Computed values

Within PBEsol, trigonal Hg2SSe in P3m1, no. 156 (remark: doubtful) is found to have a shear modulus (Hill average) of 14.04 GPa, a Young's modulus (Hill average) of 38.81 GPa, an elastic constant C11 of 74.01 GPa, an elastic constant C12 of 48.90 GPa, an elastic constant C13 of 39.62 GPa and an elastic constant C33 of 87.94 GPa.
HfGeO4 in Fmmm was studied in MACE-MPA-0 (machine-learned potential), where its shear modulus (Hill average) equals 11.39 GPa, its Young's modulus (Hill average) equals 32.58 GPa, its highest zone-centre vibration of the computed cell equals 928.8 cm⁻¹, its Poisson's ratio (Hill average) equals 0.429, its longitudinal speed of sound in a polycrystal equals 5.295 km/s and its transverse speed of sound in a polycrystal equals 1.861 km/s.
Within Stillinger-Weber (force field), Hg4S2TeSe in Pm is found to have a shear modulus (Hill average) of 19.08 GPa, a Young's modulus (Hill average) of 51.39 GPa, a highest zone-centre vibration of the computed cell of 339.8 cm⁻¹, an energy of mixing from Hg2SSe and Hg2STe in the Pmn21 structure of 2.591 meV/atom, a Poisson's ratio (Hill average) of 0.347 and a longitudinal speed of sound in a polycrystal of 3.184 km/s.
rhombohedral NaAgBi2O6 in R3, no. 146 was studied in PW91, where its shear modulus (Hill average) equals 21.31 GPa, its Young's modulus (Hill average) equals 58.09 GPa, its highest zone-centre vibration of the computed cell equals 470.1 cm⁻¹, its Poisson's ratio (Hill average) equals 0.363, its longitudinal speed of sound in a polycrystal equals 3.778 km/s and its transverse speed of sound in a polycrystal equals 1.751 km/s.
monoclinic Nb3W3C5 in Cm, no. 8 was studied in PET-MAD-S 1.6 (machine-learned potential), where its shear modulus (Hill average) equals 121.9 GPa, its Young's modulus (Hill average) equals 260.7 GPa and its Poisson's ratio (Hill average) equals 0.070.
monoclinic MgZnGeO4 in C2/m, no. 12 was studied in PBE, where its shear modulus (Hill average) equals 31.66 GPa, its Young's modulus (Hill average) equals 86.79 GPa and its Poisson's ratio (Hill average) equals 0.370.
Within SevenNet-l3i5+D3(BJ) (machine-learned potential), BiSbSeTe2 in R3m is found to have a shear modulus (Hill average) of 16.58 GPa, a Young's modulus (Hill average) of 44.12 GPa, an elastic constant C11 of 70.63 GPa, an elastic constant C12 of 30.80 GPa, an elastic constant C13 of 35.63 GPa and an elastic constant C33 of 49.38 GPa.
monoclinic BiSb3Se2Te4 in Cm, no. 8 was studied in PBE+D3(BJ), where its shear modulus (Hill average) equals 23.62 GPa and its Young's modulus (Hill average) equals 58.72 GPa.
zinc-blende HgTe was studied in Stillinger-Weber (force field), where its shear modulus (Hill average) equals 14.42 GPa, its Young's modulus (Hill average) equals 38.85 GPa, its elastic constant C11 equals 56.65 GPa, its elastic constant C12 equals 35.14 GPa, its elastic constant C44 equals 17.55 GPa and its Poisson's ratio (Hill average) equals 0.347. As measured, HgTe (F-43m) has a shear modulus of 14.7 GPa, a Young's modulus of 39.4 GPa (290 K, Hill average from single-crystal stiffnesses), a C11 of 54.1 GPa (300 K), a C12 of 36.76 GPa (single crystal, 290 K, ultrasonic), a C44 of 20.4 GPa (single crystal, 290 K) and a Poisson's ratio of 0.344 (isotropic average of measured elastic constants).
rhombohedral VGe2Sb in R3m, no. 160 was studied in PET-MAD-S 1.6 (machine-learned potential), where its shear modulus (Hill average) equals 23.18 GPa, its Young's modulus (Hill average) equals 60.93 GPa, its elastic constant C11 equals 93.34 GPa, its elastic constant C12 equals 31.17 GPa, its elastic constant C13 equals 39.56 GPa and its elastic constant C33 equals 85.23 GPa.
Within PET-OMat-S (machine-learned potential), trigonal Cd2PbHg3S3Se3 in P31m, no. 157 is found to have a shear modulus (Hill average) of 10.42 GPa, a Young's modulus (Hill average) of 28.92 GPa, a highest zone-centre vibration of the computed cell of 268.7 cm⁻¹ and an energy of mixing from CdHgSSe and PbHgSSe in the P3m1 structure of -4.411 meV/atom.
Within SevenNet-0 (machine-learned potential), rhombohedral VGaO3 in R-3, no. 148 is found to have a shear modulus (Hill average) of 46.30 GPa, a Young's modulus (Hill average) of 128.6 GPa, an elastic constant C11 of 269.2 GPa, an elastic constant C12 of 188.4 GPa, an elastic constant C13 of 142.7 GPa and an elastic constant C33 of 256.6 GPa.
Within PBEsol, orthorhombic Ti2N2O in Cmc21, no. 36 is found to have a shear modulus (Hill average) of 28.05 GPa, a Young's modulus (Hill average) of 77.09 GPa, a Poisson's ratio (Hill average) of 0.374, a longitudinal speed of sound in a polycrystal of 6.984 km/s and a transverse speed of sound in a polycrystal of 3.133 km/s.
cubic InN in F-43m, no. 216 was studied in SevenNet-l3i5 (machine-learned potential), where its shear modulus (Hill average) equals 46.25 GPa, its Young's modulus (Hill average) equals 123.6 GPa, its elastic constant C11 equals 160.2 GPa, its elastic constant C12 equals 108.7 GPa, its elastic constant C44 equals 68.42 GPa and its Poisson's ratio (Hill average) equals 0.336.
Within SevenNet-l3i5 (machine-learned potential), monoclinic CaCdF4 in C2/m, no. 12 is found to have a shear modulus (Hill average) of 31.17 GPa, a Young's modulus (Hill average) of 83.60 GPa, a Poisson's ratio (Hill average) of 0.341, a longitudinal speed of sound in a polycrystal of 5.332 km/s, a transverse speed of sound in a polycrystal of 2.619 km/s and an elastic Debye temperature of 364.1 K.
Within PET-MAD-S 1.6 (machine-learned potential), tetragonal K5Ba2Sb3 in I4/mmm, no. 139 is found to have a shear modulus (Hill average) of 8.63 GPa, a Young's modulus (Hill average) of 21.68 GPa, an elastic constant C11 of 29.71 GPa, an elastic constant C12 of 9.39 GPa, an elastic constant C13 of 8.97 GPa and an elastic constant C33 of 20.91 GPa.
hexagonal Ta3Mn3Sn2 in P-6m2, no. 187 was studied in PET-OMat-S (machine-learned potential), where its shear modulus (Hill average) equals 39.59 GPa, its Young's modulus (Hill average) equals 106.6 GPa, its elastic constant C11 equals 177.8 GPa, its elastic constant C12 equals 102.5 GPa, its elastic constant C13 equals 67.24 GPa and its elastic constant C33 equals 214.4 GPa.
Within MACE-MPA-0+D3(BJ) (machine-learned potential), monoclinic Cs3RbAs4O8 in Pm, no. 6 is found to have a shear modulus (Hill average) of 8.34 GPa, a Young's modulus (Hill average) of 21.77 GPa, a highest zone-centre vibration of the computed cell of 796.1 cm⁻¹, an energy of mixing from RbAsO2 and CsAsO2 in the Pbcm structure of 5.626 meV/atom, a Poisson's ratio (Hill average) of 0.305 and a longitudinal speed of sound in a polycrystal of 2.631 km/s.
monoclinic Ga5AlP5As in Pm, no. 6 was studied in GFN1-xTB (tight binding), where its shear modulus (Hill average) equals 36.42 GPa and its Young's modulus (Hill average) equals 92.60 GPa.
orthorhombic Fe2CoCu in Pmmm, no. 47 was studied in SevenNet-l3i5 (machine-learned potential), where its shear modulus (Hill average) equals 57.24 GPa and its Young's modulus (Hill average) equals 158.9 GPa.
Within Stillinger-Weber (force field), tetragonal Cd5S3Te2 in I-4m2, no. 119 is found to have a shear modulus (Hill average) of 28.06 GPa, a Young's modulus (Hill average) of 71.16 GPa, an elastic constant C11 of 84.43 GPa, an elastic constant C12 of 27.95 GPa, an elastic constant C13 of 37.76 GPa and an elastic constant C33 of 85.52 GPa.
Cd2HgZn2S5 in R3m was studied in MACE-MPA-0 (machine-learned potential), where its shear modulus (Hill average) equals 18.75 GPa, its Young's modulus (Hill average) equals 50.50 GPa, its elastic constant C11 equals 83.18 GPa, its elastic constant C12 equals 38.37 GPa, its elastic constant C13 equals 37.30 GPa and its elastic constant C33 equals 103.7 GPa.
Within PET-OMat-S (machine-learned potential), orthorhombic Mg3Sn in Cmmm, no. 65 is found to have a shear modulus (Hill average) of 23.86 GPa, a Young's modulus (Hill average) of 60.83 GPa and a highest zone-centre vibration of the computed cell of 258.7 cm⁻¹.
Within PET-OMat-S+D3(BJ) (machine-learned potential), trigonal Hf3Se5S in P31m, no. 157 is found to have a shear modulus (Hill average) of 28.35 GPa, a Young's modulus (Hill average) of 68.69 GPa, a highest zone-centre vibration of the computed cell of 289.2 cm⁻¹, an energy of mixing from HfSe2 and HfS2 in the P-3m1 structure of 1.621 meV/atom and a Poisson's ratio (Hill average) of 0.211.
Within PET-OMat-S (machine-learned potential), hexagonal TaNbN2 in P-6m2, no. 187 is found to have a shear modulus (Hill average) of 178.4 GPa, a Young's modulus (Hill average) of 455.1 GPa, an elastic constant C11 of 565.5 GPa, an elastic constant C12 of 237.1 GPa, an elastic constant C13 of 207.3 GPa and an elastic constant C33 of 607.7 GPa.
Within PET-OMAD-S (machine-learned potential), orthorhombic TaNbP2 in Pmm2, no. 25 is found to have a shear modulus (Hill average) of 100.6 GPa and a Young's modulus (Hill average) of 256.4 GPa.
Within PBE, Li2ScBiS4 in C2/m is found to have a shear modulus (Hill average) of 25.21 GPa, a Young's modulus (Hill average) of 63.37 GPa, a Poisson's ratio (Hill average) of 0.257, a longitudinal speed of sound in a polycrystal of 4.333 km/s and a transverse speed of sound in a polycrystal of 2.478 km/s.
Within SevenNet-l3i5 (machine-learned potential), RbKTc2O8 in I-4 is found to have a shear modulus (Hill average) of 8.34 GPa, a Young's modulus (Hill average) of 21.31 GPa, a highest zone-centre vibration of the computed cell of 928.1 cm⁻¹, an energy of mixing from KTcO4 and RbTcO4 in the I41/a structure of 1.637 meV/atom, a Poisson's ratio (Hill average) of 0.277 and a longitudinal speed of sound in a polycrystal of 2.901 km/s.
Within PET-OMat-S (machine-learned potential), rock-salt BaSe is found to have a shear modulus (Hill average) of 20.70 GPa, a Young's modulus (Hill average) of 51.95 GPa, an elastic constant C11 of 78.62 GPa, an elastic constant C12 of 13.63 GPa, an elastic constant C44 of 15.18 GPa and a Poisson's ratio (Hill average) of 0.255.
Within PET-MAD-S 1.6+D3(BJ) (machine-learned potential), monoclinic HfZr3Sn4S16 in P2/m, no. 10 is found to have a shear modulus (Hill average) of 27.32 GPa, a Young's modulus (Hill average) of 68.06 GPa, a highest zone-centre vibration of the computed cell of 340.8 cm⁻¹, an energy of mixing from ZrSnS4 and HfSnS4 in the Imma structure of -0.575 meV/atom, a Poisson's ratio (Hill average) of 0.246 and a longitudinal speed of sound in a polycrystal of 4.346 km/s.
Within PBEsol, chalcopyrite MgGeAs2 is found to have a shear modulus (Hill average) of 24.87 GPa, a Young's modulus (Hill average) of 65.17 GPa, an elastic constant C11 of 85.84 GPa, an elastic constant C12 of 43.86 GPa, an elastic constant C13 of 47.73 GPa and an elastic constant C33 of 67.51 GPa.
monoclinic HfZrSn2S4Se4 in C2/m, no. 12 was studied in PBE+D3(BJ), where its shear modulus (Hill average) equals 19.28 GPa, its Young's modulus (Hill average) equals 48.98 GPa, its highest zone-centre vibration of the computed cell equals 306.4 cm⁻¹, its energy of mixing from HfSnS2Se2 and ZrSnS2Se2 in the P2/m structure equals 0.267 meV/atom and its Poisson's ratio (Hill average) equals 0.270.